DFT-r2SCAN run on orthorhombic GaV₂Ti₂S₈ (Imm2) finished: DOS within ~0.4 eV of EF = 0.201 states/eV per atom, spin polarization near the Fermi level = 61.93 %, largest local magnetic moment (spin contribution) = 1.860 μB
DFT-HSE06 run on Nb2Ge (I4/mcm), Hf substituting for Nb, 1 in 16 finished: DOS within ~0.4 eV of EF = 0.526 states/eV per atom
MVS run on rhombohedral YCaB₂O₆ (R3̄) finished: DOS within ~0.4 eV of EF = 0.511 states/eV per atom
DFT-PBEsol run on bixbyite V₂O₃ finished: DOS within ~0.4 eV of EF = 0.704 states/eV per atom, spin polarization near the Fermi level = 95.32 %, largest local magnetic moment (spin contribution) = 1.689 μB; vs experimental value: ordered moment 0.71 μB (cubic bixbyite, for V, 4 K, neutron powder diffraction)